First-principles data

Within PBE, Ga2AlNAs2 (I-4m2) (+2% biaxial strain in the (001) plane) is found to have an energy difference ΔE with respect to the unstrained lattice of 6.014 meV atom⁻¹ and an average in-plane stress (tensile positive) of 2.478 GPa. Within PET-OMat-S (machine-learned potential), CdZn2SSe2 (I-4m2) is found to have a polycrystalline shear modulus in the Voigt-Reuss-Hill approximation of 23.74 GPa, an isotropic Young's modulus in the Voigt–Reuss–Hill (VRH) scheme of 62.18 GPa, an elastic stiffness coefficient c11 of 91.54 GPa, an elastic stiffness coefficient c12 of 25.11 GPa, an elastic stiffness coefficient c13 of 44.78 GPa and an elastic stiffness coefficient c33 of 77.58 GPa. alpha-Ti was studied in PBE, where its in-plane ρλ product equals 12.65 10⁻¹⁶ Ω m² and its bulk resistivity × MFP, c direction equals 10.17 10⁻¹⁶ Ω m². Mo3Ni (Pm-3m) was studied in PBEsol (remark: without LO-TO splitting), where its highest Γ-point phonon frequency equals 268 1/cm. Within PBEsol, Ga2Se3 (C2/m) is found to have a density of electronic states g(E) within roughly 0.2 eV on either side of the Fermi level of 0.090 states/eV per atom. wurtzite ZnS (P63mc) (at 2.5 GPa) was studied in PBE+D3, where its reciprocal of the direction-averaged inverse hole effective mass equals 0.442 m_e. Experimentally, ZnS (P63mc) at ambient pressure has a hole mass of 0.49 m_e (in the basal plane, top). rock-salt ZrC (Fm-3m) (+1.5% uniaxial strain along [110]) was studied in PBEsol, where its density ρ equals 6.681 g/cm^3, its nearest-neighbor distance averaged over all atoms equals 2.329 Å, its d_min(Zr–first shell) equals 2.329 Å, its longest Zr bond length in the first coordination shell equals 2.347 Å and its mean transverse strain ε_trans equals -0.318 %. Experimentally, unstrained ZrC (cubic face-centered, Fm-3m) has a density of 6.6 g/cm³. ZrTaN2 (P-6m2) was studied in PBE, where its V/N equals 11 Å^3/atom.